crystal, symmetry, functional, enthalpy of formation [eV atom⁻¹], experiment
barium uranate, "R-3m, rhombohedral", r2SCAN+rVV10, -3.42, BaUO4 (Pbcm): formation enthalpy -1994 kJ/mol (compiled experimental value)